DFT results

formula & space group & system & method & remark & result & measured \\
\hline
W & #191 & - & r²SCAN+SOC & - & density of electronic states g(E) within roughly 0.2 eV on either side of the Fermi level 1.142 states/eV per atom; ⟨vF⟩ 3.067 10⁵ m/s & - \\
NiCu & #141 & - & r²SCAN & - & density of electronic states g(E) within roughly 0.2 eV on either side of the Fermi level 1.309 states/eV per atom; ⟨vF⟩ 1.754 10⁵ m/s; isotropically averaged Drude plasma energy 3.964 eV; Drude plasma frequency for light polarized in the basal plane 4.141 eV; c-axis unscreened plasma energy 3.583 eV; orientation-averaged ρλ product 11.66 10⁻¹⁶ Ω m² & - \\
Tl3H2F & Immm & at 1.5 GPa & GGA-PBEsol & - & density of electronic states g(E) within roughly 0.2 eV on either side of the Fermi level 0.301 states/eV per atom & - \\
epsilon-Cu3Sn & #59 & (010) biaxial strain, ε = -3.6% & TM & - & density of electronic states g(E) within roughly 0.2 eV on either side of the Fermi level 0.241 states/eV per atom & - \\
L21 MnCo2Ge & - & (001) biaxial strain, ε = -4.5% & r²SCAN & - & density of electronic states g(E) within roughly 0.2 eV on either side of the Fermi level 0.313 states/eV per atom; ⟨vF⟩ 5.300 10⁵ m/s; degree of spin polarisation around EF 80.71 %; maximum spin magnetic moment on a single atom 3.182 μB; elastic strain energy 43.99 meV per atom; mean in-plane stress (negative in compression) -13.62 GPa & unstrained MnCo2Ge (Fm-3m): ordered moment = 3.61 μB (for Mn, spin moment, neutron scattering) \\
BaMn2Bi2 & #164 & - & GGA-PBEsol & not the ground state & density of electronic states g(E) within roughly 0.2 eV on either side of the Fermi level 1.072 states/eV per atom; degree of spin polarisation around EF -50.68 %; maximum spin magnetic moment on a single atom 4.196 μB & BaMn2Bi2 (I4/mmm): ordered moment = 3.83 μB (for Mn, at 4 K, by neutron diffraction, on a single crystal) \\
Ta3Mo5 & #115 & - & r²SCAN+SOC & - & density of electronic states g(E) within roughly 0.2 eV on either side of the Fermi level 0.511 states/eV per atom & - \\
Nb3TiC4 & Cmmm & - & optB86b-vdW & - & density of electronic states g(E) within roughly 0.2 eV on either side of the Fermi level 0.367 states/eV per atom & - \\
IrIn2 & #225 & - & AM05+SOC & - & density of electronic states g(E) within roughly 0.2 eV on either side of the Fermi level 0.497 states/eV per atom; ⟨vF⟩ 7.823 10⁵ m/s & - \\
Ti2WIn & #123 & uniaxial strain ε = +2% along [110] & HSE06 & - & density of electronic states g(E) within roughly 0.2 eV on either side of the Fermi level 0.425 states/eV per atom; ⟨vF⟩ 4.573 10⁵ m/s; elastic strain energy 4.674 meV per atom; uniaxial stress σ (positive in tension) 4.288 GPa & - \\
Zr2S2SeTe & #156 & - & r²SCAN+rVV10 & - & density of electronic states g(E) within roughly 0.2 eV on either side of the Fermi level 0.174 states/eV per atom & - \\
ordered ScTe0.5Se0.5 & #160 & - & SCAN & - & density of electronic states g(E) within roughly 0.2 eV on either side of the Fermi level 0.262 states/eV per atom; ⟨vF⟩ 2.558 10⁵ m/s; E − E(P63/mmc) 36.58 meV per atom & - \\